formula	space group	case	method	mean atomic volume [Å³/atom]	experimental value
hexagonal Mo3KTe3	P63/m, hexagonal	-	r2SCAN+rVV10	26.4	-
monoclinic Bi11PbF36	C2, monoclinic	-	r2SCAN0	12.8	-
tetragonal Zn4Rh2La	P42/mnm, tetragonal	-	r2SCAN meta-GGA	17.0	-
orthorhombic Ni2Sc2Si	Immm, orthorhombic	-	DFT (PBEsol)	15.0	-
rhombohedral PtBa3	R-3, rhombohedral	-	r2SCAN meta-GGA	52.2	-
tetragonal Bi2Ba4O	I4mm, tetragonal	-	r2SCAN meta-GGA	37.9	-
hexagonal Hg2Sr	P6/mmm, hexagonal	-	r2SCAN+rVV10	27.8	volume 27.13 Å³/atom (diffraction)
tetragonal Sn2Ni2NbSc	I-42d, tetragonal	-	r2SCAN+rVV10	18.0	-
BaAgInSn2	I4mm	-	r2SCAN+rVV10	28.2	-
orthorhombic GaPt3Y4	Pmm2, orthorhombic	-	r2SCAN meta-GGA	22.5	-
cubic Cu3BaSe3	Pm-3n, cubic	-	r2SCAN+rVV10	21.9	-
orthorhombic HfSr2S4	Pbam, orthorhombic	-	HSEsol	24.2	-
triclinic In24PdAs7Se48	P1, triclinic	-	r2SCAN+rVV10	27.2	-
Ba2NiO4	I4/mmm	-	r2SCAN meta-GGA	14.6	-
FeIr5	C2/m	-	revTPSS	13.6	-
rhombohedral MoCa3O6	R3, rhombohedral	-	r2SCAN meta-GGA	13.3	-
triclinic Pt3SiC32S16F48	P-1, triclinic	-	r2SCAN+D4	14.4	-
Zn4TeSe3	I-42m	-	r2SCAN+rVV10	23.8	-
orthorhombic InCdCsTe3	Cmcm, orthorhombic	-	r2SCAN meta-GGA	37.6	InCdCsTe3 (C2/c): volume 39.58 Å³/atom (293 K, diffraction)
BiAl72O72N23	P3m1	-	r2SCAN meta-GGA	9.2	-
Ba24MnZr5O36	P-3	-	r2SCAN meta-GGA	18.2	-
orthorhombic Ga2SeS	Pnma, orthorhombic	-	HSE06+D3	22.4	-
orthorhombic MnMo3B4	Pmm2, orthorhombic	-	r2SCAN meta-GGA	9.9	-
MnTa2O6	P42/mnm	-	r2SCAN+U+rVV10	11.7	MnTa2O6 (Pbcn): volume 11.71 Å³/atom (diffraction)
cubic InMnCo2	Fm-3m, cubic	-	r2SCAN meta-GGA	13.8	-
orthorhombic Mo2Pr3N6	Immm, orthorhombic	without spin polarization	r2SCAN meta-GGA	14.3	-
SrAl2Ge2	P-3m1	-	r2SCAN+rVV10	22.9	-
monoclinic Ta3Bi7O18	C2/m, monoclinic	-	r2SCAN meta-GGA	14.6	volume 14.47 Å³/atom (293 K, diffraction)
monoclinic Al2Sr3P4	C2/c, monoclinic	-	r2SCAN meta-GGA	24.9	-
triclinic Sn16Zn15CoSb16As16	P1, triclinic	-	r2SCAN+rVV10	27.8	-
monoclinic Sb3AsS6	Cm, monoclinic	without spin polarization	r2SCAN+D4	24.5	-
cubic Zr3MgN	Pm-3m, cubic	-	revTPSS	18.3	-